Calculated properties

Crystal; Symmetry; System; Functional; Remark; Result; measured
TiRu; R-3m; -; DFT-PBEsol; -; volume 14.1 Å³ per atom; TiRu (Pm-3m): volume = 14.42 Å³/atom (diffraction)
Ti2AlN3; P-1, #2; neutral Vac_N (site 3 of 4), 36-atom simulation cell; DFT-PBE; -; density of states within about 0.4 eV of the Fermi level 0.284 states/eV per atom; -
Ga2AlPAs2; Cm; -; SevenNet-l3i5 (machine-learned potential); -; lowest optical phonon at the zone centre (negative if imaginary) 87.04 cm⁻¹; -
Mg2GeSiO6; R3; neutral Mg-on-Ge antisite, 40-atom cell; DFT-PBEsol; -; "net spin moment of the cell 2 μB; largest spin moment on one atom 0.110 μB"; -
Cd2ZnS2Se; Imm2; -; HSE06@PBE; -; calculated band gap 2.08 eV; -
Co2Pd; I4/mmm, #139; (110)-oriented surface, 7.5 Å slab; DFT-PBE; -; surface energy 1.92 J/m²; -
LaAuAl3; I4mm; neutral Al-on-Au antisite, 25-atom cell, from the pure elements; DFT-PBEsol; -; defect formation energy 1.38 eV; -
Al3GaO6; R3, #146; Zn_Ga, 1 out of 4; DFT-PBEsol; -; "lattice constant a 4.837 Å; lattice constant c 13.14 Å; mean distance from the doped site to its 6 nearest neighbours 2.059 Å; change in volume per atom 0.396 %"; -
Al3BN4; P-42m, #111; neutral Al_i, 32-atom supercell at +2.4% equibiaxial strain parallel to (001), pure elements as reservoirs; DFT-r2SCAN; doubtful: it includes the strain energy of another functional's geometry; defect formation energy 4.88 eV; -
TiGeO4; P-42_1m, #113; (001)-oriented surface, 11.8 Å slab; SevenNet-l3i5 (machine-learned potential); -; surface energy 1.88 J/m²; -
LiAg2; P-3m1, #164; neutral O_i, 27-atom simulation cell; revPBE+D3(BJ); doubtful; density of states within about 0.4 eV of the Fermi level 0.241 states/eV per atom; -
RuIr; P-3m1, #164; (10-11)-oriented surface, 9.1 Å slab; DFT-r2SCAN; -; work function 4.96 eV; -
Sb3GaSe4Te2; Cm, #8; 2D sheet, 1-layer slab; PBE+D3(BJ); -; "mean distance to the nearest neighbour 2.776 Å; height between the outermost atoms 6.811 Å; lattice constant a 4.027 Å; lattice constant b 6.945 Å"; -
Ge6STe5; P1; C substituting for Ge (site 4 of 6), 1 in 12; AM05; doubtful: it includes the strain energy of another functional's geometry; substitution energy 4.05 eV; -
CsKAg2TiTe4; Pma2, #28; -; PET-OMat-S+D3(BJ) (machine-learned potential); -; "transverse speed of sound in a polycrystal 1.381 km/s; elastic Debye temperature 143.3 K"; -
RuCuAl4; R-3m, #166; (11-20)-oriented surface, 4.1 Å slab; DFT-PBEsol; -; work function 4.40 eV; -
Nb2WMo2; Fmm2; (010) surface, 6.8 Å film; MACE-MPA-0 (machine-learned potential); -; surface energy 2.58 J/m²; -
Y2AlSi2; Immm, #71; (100)-oriented surface, 10.2 Å slab; DFT-PBE; -; work function 3.57 eV; -
HfZrCl8; P2; -; DFT (LDA); doubtful: it includes the strain energy of another functional's geometry; energy of formation -2.00 eV per atom; -
VWCN; R3m, #160; (11-20)-oriented surface, 9.1 Å slab; DFT-PBEsol; -; work function 4.63 eV; -
Si3GeSn2; P3m1, #156; (11-20)-oriented surface, hydrogen-terminated film, 8.3 Å thick; DFT-PBE; doubtful: it includes the strain energy of another functional's geometry; surface energy relative to the bulk and H2 molecules 0.201 J/m²; -
BN; P-6m2, #187; 2D sheet, 1-layer slab; vdW-DF-cx; -; energy of formation -1.28 eV per atom; -
SiO2; I4/mcm, #140; neutral Si_i, 24-atom supercell, Si-rich conditions; r2SCAN+rVV10; doubtful: it includes the strain energy of another functional's geometry; defect formation energy 4.23 eV; -
orthorhombic ZnGeN2; Pna2_1, #33; (100)-oriented surface, 13.5 Å slab; GLLB-SC; -; calculated band gap 2.38 eV; bulk ZnGeN2 (orthorhombic, Pna21): band gap = 3.3 eV